First-principles data

| formula | symmetry | case | functional | remark | result | experiment |
|---|---|---|---|---|---|---|
| Mg2CdHgS2Se2 | Pmm2 | +1.5% biaxial strain in the (010) plane | PET-MAD-S 1.6 (machine-learned potential) | - | volume 26.3 Å³/atom | - |
| BaBiSbO6 | P312, #149 | lattice parameters set to BaBiAsO6 values | r2SCAN+D3(BJ)-ATM | - | static dielectric constant 9.6 | - |
| InGa3P2Sb2 | P-4m2, #115 | - | r2SCANh+SOC | - | theoretical band gap 0.70 eV | - |
| Au2Ag3 | R-3m | on the lattice of Ni2Ag3 | LDA | - | density of states within about 0.2 eV of the Fermi level 0.243 states/eV per atom | - |
| Co3PtN | Pm-3m | - | HSE06 | - | volume 11.2 Å³/atom | - |
| WVTe4 | R3m, #160 | - | rVV10 | - | formation energy -0.10 eV/atom | - |
| Ca2La4CoNi3 | Cm, #8 | (001) plane strained biaxially by +2%, remaining dimensions unchanged | PBEsol | - | lowest optical phonon at the zone centre (negative if imaginary) 51.26 cm⁻¹ | - |
| MgCu5 | P6/mmm | - | PBEsol | without LO-TO splitting | highest zone-center phonon 330 cm-1 | - |
| Pt2AgGa | P4/mmm, #123 | - | HSE06 | without LO-TO splitting | highest zone-center phonon 227 cm-1 | - |
| Cs2CaI4 | I4/mmm | +0.8% biaxial strain in the (001) plane | PET-MAD-S 1.6 (machine-learned potential) | - | volume 52.4 Å³/atom | - |
| MgAs4 | P21/c, #14 | - | BEEF-vdW | - | elastic Debye temperature 278.1 K | - |
| TiNiSi4 | P4/mmm, #123 | (100) in-plane biaxial strain of +1.6% | PBEsol | - | density of states within about 0.2 eV of the Fermi level 0.353 states/eV per atom; Drude plasma energy (mean over directions) 4.125 eV; resistivity times mean free path, ρλ (mean over directions) 15.53 10⁻¹⁶ Ω m²; energy relative to the unstrained cell 6.332 meV/atom; mean in-plane stress, positive in tension 4.352 GPa | - |
| AlB4N5 | I-4m2, #119 | P = 7.5 GPa | r2SCAN+D3(BJ)-ATM | - | volume 6.5 Å³/atom | - |
| Sn3Pb3Si2 | P3m1, #156 | - | HSE06 | without LO-TO splitting | highest zone-center phonon 409 cm-1 | - |
| NaHf2N3 | P-3m1, #164 | - | HSE06 | - | theoretical smallest direct gap 3.812 eV | - |
| Hf4CoPd | P4/mmm, #123 | - | r2SCAN | - | volume 18.6 Å³/atom | - |
| ScInAl2N4 | P-4m2, #115 | (100) in-plane biaxial strain of -1.2% | DSH | - | theoretical band gap 3.47 eV | - |
| HfWO5 | Amm2, #38 | - | HISS | - | theoretical band gap 1.88 eV | - |
| Li2O | Fm-3m, #225 | +2.25% [001]/[110] shear strain | r2SCAN+D3(BJ) | - | lowest optical phonon at the zone centre (negative if imaginary) 466.0 cm⁻¹; mean electronic relative permittivity 2.732; long-wavelength refractive index (mean over directions) 1.653 | unstrained Li2O (Fm-3m): electronic permittivity = 2.68 (infrared reflectivity); unstrained Li2O (antifluorite (C1), Fm-3m): refractive index = 1.644 (at 589 nm) |
| InGaPAs | R3m, #160 | (0001) in-plane biaxial strain of -4.5% | MS-B86bl | - | energy relative to the unstrained cell 45.76 meV/atom; mean in-plane stress, positive in tension -6.917 GPa | - |
| Cd2Mg5O7 | R3m, #160 | - | r2SCAN | - | electron effective mass 0.44 m_e | - |
| HfZr3I8 | R3m, #160 | - | r2SCAN+D3(BJ) | - | formation energy -1.21 eV/atom | - |
| TlAlNAs | R3m | - | HISS | - | theoretical band gap 0.00 eV | - |
| Si3Ge4 | R-3m, #166 | - | r2SCAN | - | formation energy 0.01 eV/atom | - |